Calculated properties

Crystal  Space group  Case  Theory  Remark  Result  experiment
Pr2Pt3Si5  Ibam  -  DFT (r2SCAN)  -  E_form -1.0 eV atom⁻¹  -
Ti6In2H  Fm-3m  -  DFT (r2SCAN)  -  density 5.91 g/cm3; decomposition energy (negative if stable) 5 meV per atom; cohesive energy (E_coh) 4.17 eV atom⁻¹; electronic density of states at the Fermi level N(E_F) 0.77 per eV per atom  -
GeNbTe6  C2/m, No. 12  -  r²SCAN+rVV10, for the best-conducting or the mean polarisation  above a zero of ε1 at 1.50 eV that is too damped to count  lowest plasmon resonance energy (max-conductivity or avg. polarization) 17.67 eV  -
MgCa3Se4(110) surface  P4/mmm, No. 123  -  DFT (r2SCAN)  -  IP 5.0 eV  -
MgZr5N6  C2/m  -  DFT (r2SCAN)  -  volume per atom 12 Å^3/atom  -
Mg2ZnN2  I4/mmm  -  DFT (r2SCAN)  -  bulk modulus B_0 92 GPa  -
V2MgO5  Cmcm, No. 63  -  r²SCAN+U+rVV10  -  bulk modulus B_0 114 GPa  -
YZr4O9  P1  -  r²SCAN with independent particles and HSE06's gap  -  spread in the absorption edge across light polarizations 0.16 eV; independent-particle electronic dielectric constant 6.30; photovoltaic efficiency limit for an absorber thickness of 30 nm 11.7 %; abs. coeff. (589 nm) 12.50 per μm  -
SnCdAg2SeS3  Cm, No. 8  -  r²SCAN+rVV10  -  modulus of rigidity 13 GPa; tensile modulus 36 GPa  -
Cu2CdIn2Se5  C2221  temperature: 300  Boltzmann equation in the hybrid HSE06  -  directionally averaged HSE06 κ_L at 300 K 5.1 W/m·K; HSE06-BTE phonon thermal conductivity at 300 K, minimised over all directions 4.67 W/m·K; ratio of maximum to minimum directional lattice thermal conductivity at 300 K from the Boltzmann transport equation with HSE06 1.17; HSE06-BTE average phonon linewidth normalized by frequency at 300 K 3.33 %; ratio of coherences' conductivity κ_C to total lattice thermal conductivity at 300 K (Boltzmann equation, HSE06) 4.08 %  -
LaEr2Si4  Immm  -  DFT (r2SCAN)  -  line resistivity at 8 nm linewidth and 300 K (square cross-section, r2SCAN with any spin-orbit coupling correction) 31.7 μΩ cm; Drude relaxation time at 300 K (r2SCAN, with any spin-orbit correction) 14.4 fs; phonon contribution to the resistivity at 77 K from Ziman's formula with the r2SCAN functional and any spin-orbit coupling (SOC) correction 3.89 μΩ cm; ħω_p (r²SCAN) 3.30 eV; d ln ρ_e-ph/dT at T = 300 K (r2SCAN, SOC-corrected where applicable) 0.390 % per K; maximum-to-minimum directional resistivity ratio from r2SCAN with any spin-orbit coupling correction 4.39  -
eta-diiron carbide  -  -  r²SCAN+rVV10  -  E_form 0.2 eV atom⁻¹  Fe2C (phase not stated): formation enthalpy 20.6 kJ/mol (298 K)
LiNbO3-type lithium tantalate  -  gap: HSE06, wavelength: 589, thickness: 500  r²SCAN with independent particles and HSE06's gap, at 589 nm  -  n at 589 nm (for ħω < direct E_g) 2.12; birefringence Δn at 589 nm for a photon energy below the direct gap 0.023  -
Ca2SnO4 (calcium orthostannate)  Pbam, No. 55  -  DD-r²SCANH with spin-orbit coupling  -  calculated electronic band gap 5.7 eV  band gap 5.05 eV
defect chalcopyrite zinc indium telluride  -  -  hybrid DFT (HSE06)  -  calculated electronic band gap 1.7 eV  band gap 1.4 eV (roughly, a direct gap, at an unstated temperature, by optical absorption)
CuCNTe  R3m, No. 160  -  hybrid DFT (HSE06)  -  net spin moment 0.0 Bohr magnetons per atom  -
MgSnO3  R3c  -  hybrid DFT (HSE06)  -  E_form -2.1 eV atom⁻¹  -
Na2Zr(OH)6  R-3  -  r²SCAN+rVV10  -  min ω_opt(Γ) -211 cm-1; maximum zone-center phonon frequency with LO-TO splitting 3800 cm-1  -
VZn2O4  Imma, No. 74  -  r²SCAN+U  -  mean free path at which the normalized cumulative κ_ph reaches 0.5 at 300 K in r²SCAN+U BTE calculations 49.1 nm; Γ_4ph/Γ_total of heat-carrying phonons at 300 K (r2SCAN+U, BTE) 8.6 %; r2SCAN+U lattice thermal conductivity at 300 K for a grain size of 50 nm, normalized to the bulk value 55.7 %  -
Mg2Ag2F7(111) surface  Fd-3m, No. 227  -  DFT (r2SCAN)  -  γ_surf 0.5 J/m²  -
alpha-samarium(III) sulfide  -  -  DFT (r2SCAN)  4f moments left out  net spin moment 0.0 Bohr magnetons per atom  -
magnesiochromite (magnesium chromite)  -  (100) surface  DFT (r2SCAN)  may be polar  γ_surf 2.0 J/m²  -
FeV3  Pm-3n, No. 223  wavelength: 633, thickness: 10  PBEsol, from the optical spectrum  -  plasma frequency of the Drude term 4.29 eV  -
AlCdGd3S7  P63, No. 173  -  hybrid DFT (HSE06)  -  calculated E_g (direct) 3.31 eV  -